Calculated properties

[DFT-HSE06] cubic BaF2 in Fm-3m: net moment = 0.00 μB per atom
[r2SCAN+U] Fe2GeO4 in Fd-3m: largest atomic moment = 3.48 μB, magnetisation = 0.00 T, lead of parallel spins over the best other order = -2 meV per magnetic atom [experimental value: ordered moment = 3 μB (for Fe, give or take 0.1, in a non-coplanar order with six propagation vectors, by neutron diffraction, on a single crystal)]
[DFT-PBE] HfTa2V6 in Imma: net moment = 0.00 μB per atom
[DFT-r2SCAN] Cu3Pt2Y in Imm2, No. 44: net moment = 0.00 μB per atom
[DFT-r2SCAN] Li2O7Ru2Sr in I4/mmm, No. 139: energy of formation = -1.78 eV per atom
[DFT-r2SCAN] Hf4CuSi2 in Cmmm: energy of formation = -0.46 eV per atom
[DD-r2SCANH with spin-orbit coupling] CaCl2Hf3Se6 in R-3m, No. 166: calculated band gap = 1.50 eV
[DFT-r2SCAN] FeGa3S6 in P1: largest atomic moment = 3.55 μB, magnetisation = 0.00 T, lead of parallel spins over the best other order = -34 meV per magnetic atom